Benchmark for PrFe4Sb12 (Im-3)

### Lattice constant a
| source | value | notes |
|---|---|---|
| expt. | 9.135 Å | X-ray diffraction |
| expt. | 9.138 Å | polycrystal, powder X-ray diffraction |
| expt. | 9.129 Å | skutterudite |
| expt. | 9.136 Å | filled skutterudite |
| GGA-PBE | 9.185 Å | calculated |